Within revTPSS, α′-Ag3In [Pm-3m] (+0.5% biaxial strain in the (110) plane) is found to have a volume of 18 Å³ per atom. Measurements on unstrained Ag3In (Pm-3m) find a volume of 17.79 Å³/atom (diffraction).